First-principles data

compound	space group	system	theory	result	experiment
Sr3CaCu9Zn12N3	P4mm	-	DFT (r2SCAN)	shear modulus μ 32 GPa; Young's modulus 85 GPa	-
ZrVIr	Amm2	(011) surface	DFT (r2SCAN)	specific surface energy 2.57 J/m2	-
Ag14Li3IBr18	Cm	-	DD-RSH-CAM with spin-orbit coupling	theoretical band-gap energy 3.07 eV	-
strontium scandate	Cmcm	-	hybrid DFT (HSE06)	theoretical band-gap energy 4.49 eV	-
TaNi2Pt	I4/mmm	(111) surface, no spin	DFT (r2SCAN)	electron work function 4.60 eV	-
calcium silicon nitride	I-42d	-	DFT (r2SCAN)	atomic volume 12.0 Å³/atom	CaSiN2 (Pbca): volume 12.11 Å³/atom (150 K, diffraction)
Pt2Ni4Ta3	I4/mmm	-	DFT (r2SCAN)	density of states at the Fermi level 0.38 per eV per atom	-
chalcopyrite cadmium germanium diarsenide	I-42d	-	r2SCAN+rVV10	B_0 64 GPa	bulk modulus 69.7 GPa